First-principles data

PBEsol run on cubic PtLi7 [Fm-3m], (001) in-plane biaxial strain of +3% finished: volume = 15 Å^3/atom
r2SCAN run on CrFePt2 [Pmm2] (remark: not the ground state) finished: D(E) averaged from about 0.4 eV below to about 0.4 eV above EF = 0.933 states/eV per atom, electron spin polarization in an energy window around EF = 14.20 %, maximum local spin moment = 3.184 μ_B
PBEsol run on monoclinic Mg2Pt2Ga3 [C2/m] finished: D(E) averaged from about 0.2 eV below to about 0.2 eV above EF = 0.257 states/eV per atom
BEEF-vdW run on hexagonal SnSe [P63mc] (remark: doubtful: it relaxed to a cell whose proportions differ from the given one's by over 8%) finished: volume = 33 Å^3/atom [observed: SnSe (Fm-3m): volume 27.27 Å³/atom (diffraction)]
HSE06+D3(BJ) run on tetradymite-type Sb2SeTe2 [R-3m], (11-20) in-plane biaxial strain of -1% finished: calculated E_gap = 0.2 eV [observed: unstrained Sb2SeTe2 (R-3m): band gap 0.34 eV (296 K, optical transmission)]
SCAN run on monoclinic TiSnPt2S8 [C2/m] (remark: doubtful: it includes the strain energy of another functional's geometry) finished: formation energy per atom = -0.7 eV per atom
SG4 run on rhombohedral V3Cr4 [R-3] finished: D(E) averaged from about 0.4 eV below to about 0.4 eV above EF = 0.896 states/eV per atom
HSE06 run on VOF [P41212] finished: calculated E_gap = 2.5 eV